Q: What does HSE06@PBE give for Cs2LiInBr6 (space group I4/mmm)?
A: The calculated energy band gap is 2.62 eV.

Task: estimate the PBE0@PBE result for zirconium disulphide (space group P2₁/c) (+1.6% biaxial strain in the (010) plane, other dimensions held).
Answer: calculated energy band gap 2.38 eV
Experiment gives unstrained ZrS2 (phase not stated) a band gap of 1.68 eV (single crystal, 298 K, indirect, E perpendicular to c, optical transmission).

Task: estimate the GW (G0W0@PBEsol) result for Cd₂SeTe (space group P-4m2).
Answer: calculated energy band gap 1.03 eV

Task: estimate the GW (G0W0@PBEsol) result for PbSiC2 (space group P3m1).
Answer: calculated energy band gap 1.19 eV

Task: estimate the PBE0 result for cubic SrTiO3 (space group Pm-3m).
Answer: calculated energy band gap 3.98 eV
Experiment gives it a band gap of 3.2 eV (powder, photoelectrochemical photocurrent spectrum).

Task: estimate the GGA-PBEsol result for Cu3PS4 (space group Pc).
Answer: calculated energy band gap 0.00 eV

Q: What does HSE06@PBE give for TaNbO5 (space group Pmc21) (-1.5% biaxial strain in the (010) plane)?
A: The calculated energy band gap is 4.74 eV.

Task: estimate the GGA-PBEsol result for a sheet of WAsBr.
Answer: calculated energy band gap 0.82 eV